DFT results

| Formula | Space group | System | expt. | Method | Remark | Result |
|---|---|---|---|---|---|---|
| RbCd2AsTe | I-4m2 | - | - | GGA-PBE | - | volume per atom 39 Å3/atom |
| InGaAlP3 | Cm | - | - | rev-vdW-DF2 | - | calculated energy band gap 1.6 eV |
| In3Ga | Cmmm | - | - | GGA-PBEsol | without LO-TO splitting | highest phonon wavenumber at q = 0 (without LO–TO splitting) 140 cm^-1 |
| La3Pb | Pm-3m | - | - | GGA-PBE | without LO-TO splitting | highest phonon wavenumber at q = 0 (without LO–TO splitting) 102 cm^-1 |
| rocksalt stannous telluride | Fm-3m | - | a = 6.3 Å (rock salt), density = 6.445 g/cm³ (single crystal, 300 K) | GGA-PBEsol | - | a 6.290 Å; mass per unit volume 6.575 g cm⁻³; mean distance to the closest neighbouring atom 3.145 Å; shortest center-to-vertex distance in the Sn coordination polyhedron 3.145 Å; distance from Sn to its farthest first-shell neighbor 3.145 Å |
| tetragonal lanthanum oxide fluoride | - | -1.2% uniaxial strain along [110] | - | PBE+D3 | - | ΔE vs. the undeformed cell 1.286 meV/atom; σ_uniaxial (tensile > 0) -2.135 GPa |
| Y3InGa3AlN8 | Pm | +1% uniaxial strain along [001] | - | PET-OMAD-S+D3(BJ) (machine-learned potential) | - | volume per atom 14 Å3/atom |
| TiTaMo2 | P4/mmm | on the lattice of TiTaRu2 | - | GGA-PBE | - | basal-plane ρλ 4.865 10⁻¹⁶ Ω m²; c-axis resistivity scaling figure of merit (ρ0λ) 5.227 10⁻¹⁶ Ω m² |
| InGaS2 | P-6m2 | - | - | GW (G0W0@PBE) | - | calculated smallest direct gap 1.889 eV |
| Te2MoO9 | P4/mmm | on the lattice of W2MoO9 | - | LDA | - | D(E) averaged from about 0.4 eV below to about 0.4 eV above EF 0.163 states/eV per atom |
| elemental lead (Pb) | Fm-3m | - | volume = 30.33 Å³/atom (diffraction) | PET-MAD-S 1.6 (machine-learned potential) | - | volume per atom 31 Å3/atom |
| TiSnS2Se2 | Cm | -2.4% uniaxial strain along [100] | - | GGA-PBE | - | a 12.41 Å; unit-cell edge length b 7.727 Å; lattice parameter c 7.129 Å; mass per unit volume 4.481 g cm⁻³; mean distance to the closest neighbouring atom 2.486 Å; shortest center-to-vertex distance in the S coordination polyhedron 2.325 Å |
| Cs2SnClI5 | I4mm | - | - | revPBE | - | electron effective mass 0.50 m_e |
| CdSiAs2 | Aem2 | on the lattice of CdGeAs2 | - | r²SCAN | - | mean distance to the closest neighbouring atom 2.438 Å; average Si-site bond length (4 nearest neighbors) 2.428 Å |
| ordered WS1.25Se0.75 | P3m1 | -1.5% biaxial strain in the (0001) plane, other dimensions held | - | vdW-DF-cx | - | electron effective mass 0.47 m_e |
| LuZrNbAl | Pmm2 | - | - | LAK | - | D(E) averaged from about 0.2 eV below to about 0.2 eV above EF 1.199 states/eV per atom; mean Fermi velocity ⟨vF⟩ 2.722 10⁵ m/s |